Simulation summary

According to PBEsol, CoFeMn in I4mm has a volume of 11 Å³/atom. According to PBE, Nb3TaAsP3 in Cm has a volume of 16 Å³/atom. According to LDA, monoclinic ZrO2 in P21/c has a volume of 11 Å³/atom. Experimentally, it has a volume of 11.72 Å³/atom (diffraction). At the SevenNet-0+D3(BJ) (machine-learned potential) level, Ca2SrBaF8 in P2/m shows a volume of 16 Å³/atom. At the PBEsol level, L12 FeNi3 in Pm-3m shows a volume of 11 Å³/atom. Experimentally, FeNi3 (Pm-3m) has a volume of 11.14 Å³/atom (diffraction). At the PBEsol level, orthorhombic ruthenium diboride shows a volume of 9 Å³/atom. In experiments on it, the volume is 8.97 Å³/atom (diffraction). According to PBEsol, SiSn in P6_3/mmc has a volume of 27 Å³/atom. According to rigid-ion Morse (force field), α-quartz germanium dioxide in P3_121 has a volume of 17 Å³/atom. When it is measured, the volume is 13.54 Å³/atom (298 K, diffraction). At the SevenNet-l3i5 (machine-learned potential) level, α-LiFeO2-type lithium indium oxide shows a volume of 11 Å³/atom. According to PBEsol, ZnInAlO4 in Imma has a volume of 11 Å³/atom. At the PET-OMAD-S+D3(BJ) (machine-learned potential) level, In6Te2Se3S in Cm shows a volume of 29 Å³/atom. According to PBE+D3(BJ), GaInSe2 in P6_3mc has a volume of 27 Å³/atom. At the PET-OMat-S+D3(BJ) (machine-learned potential) level, Zn2MgS3 in R3m shows a volume of 20 Å³/atom. At the PBE level, Al2In2P2SbAs in Pm shows a volume of 27 Å³/atom. According to Stillinger-Weber (force field), Cd5S4Se in Imm2 has a volume of 25 Å³/atom. At the PBE level, YSc4Al2InN8 in Pm shows a volume of 11 Å³/atom. According to MACE-MPA-0 (machine-learned potential), Ni2Pt in P2_1/m has a volume of 13 Å³/atom. According to PBEsol, CdMg7S4Te2Se2 in Pm has a volume of 26 Å³/atom. According to SevenNet-0 (machine-learned potential), LiCa in P4/mmm has a volume of 31 Å³/atom. At the PET-OMat-S (machine-learned potential) level, Ni6CoMn in P4/mmm shows a volume of 11 Å³/atom. At the PBEsol level, SnGeTeSe in Cm shows a volume of 26 Å³/atom. At the SevenNet-0+D3(BJ) (machine-learned potential) level, Ti3ZrS4O4 in Cm shows a volume of 19 Å³/atom. According to PBEsol, strontium tellurite in P2_1/m has a volume of 16 Å³/atom. In experiments on SrTeO3 (C2), the volume is 17.89 Å³/atom (295 K, diffraction). According to PBE, ZrSiN2O in Cc has a volume of 16 Å³/atom.